Computed values

lithium magnesium arsenide LiMgAs in F-43m; DFT (PBE); volume: 19.9 Å³/atom
chalcopyrite MgGeP2, (110)-oriented surface, t_film = 8.2 Å; CHGNet 0.3.0 (machine-learned potential); surface energy: 0.52 J/m2
intermetallic FeRu3, (0001) surface slab, ~8 Å thick, outermost Fe replaced by Pd; DFT (PBEsol); density of states within about 0.2 eV of the Fermi level: 1.134 states/eV per atom; spin polarisation near the Fermi level: 0.25 %
orthorhombic W2C, neutral carbon vacancy (V_C), 24-atom host supercell; DFT (PBEsol); mean outward shift of the defect site's first shell of neighbours: -0.054 Å; largest shift of a host atom: 0.062 Å
intermetallic LiPt2Sn in P6_3/mmc, (10-10)-oriented surface, t_film = 11.7 Å; r2SCAN+SOC (remark: doubtful); density of states within about 0.2 eV of the Fermi level: 0.473 states/eV per atom
gamma-Ag5Zn8, aluminum at the zinc position (Al_Zn) (12-fold site), on 1 of 16 sublattice sites; DFT (PBEsol); lattice constant a: 9.236 Å; mean distance from the doped site to its 12 nearest neighbours: 2.813 Å; change in volume per atom: 0.309 %
W2MoSi6 in C222, neutral Si vacancy (next to 1 Mo, 5 Si and 4 W), 36-atom cell; DFT (PBEsol); mean outward shift of the defect site's first shell of neighbours: -0.058 Å; largest shift of a host atom: 0.185 Å
HfTiS2Se2 in P2/m; DFT (r2SCAN); density of states within about 0.4 eV of the Fermi level: 0.142 states/eV per atom
scheelite-type RbTcO4; DFT (PBEsol); density: 3.703 g/cm³; mean distance to the nearest neighbour: 1.912 Å; lattice constant a: 5.821 Å; lattice constant c: 13.09 Å; mean distance from Rb to its 8 nearest neighbours: 2.941 Å; vs experiment: a = 5.758, c = 13.54 Å (diffraction)
VReSi4 in C2/m, (100) surface, 15.4 Å film; DFT (r2SCAN) (remark: doubtful: it includes the strain energy of another functional's geometry); surface energy: 2.47 J/m2
Ge7Si5 in Cm; DFT (PBEsol); calculated gap between filled and empty levels: 0.096 eV
Rb4HCl3 in P4/mmm; PBE+D3; mean electron mass: 0.51 m_e
Sc2GaBAl4N8 in I-4m2; DFT (PBEsol) (remark: doubtful); hole mass (harmonic mean over directions): 2.463 m_e
Sc2TiSiO7 in Cm, neutral O vacancy (site 4 of 5), 33-atom cell, from the pure elements; DFT-LDA (remark: doubtful: it includes the strain energy of another functional's geometry); defect formation energy: 6.74 eV
hafnium titanium molybdenum carbide HfTiMo2C4 in C2/m, (010)-oriented surface, t_film = 4.7 Å; DFT (PBE); work function: 4.03 eV
Mg3CoSi2O8 in Pmc21; DFT (PBEsol); density: 3.631 g/cm³; mean distance to the nearest neighbour: 1.762 Å; lattice constant a: 5.987 Å; lattice constant b: 4.761 Å; lattice constant c: 10.14 Å; mean distance from Co to its 6 nearest neighbours: 2.126 Å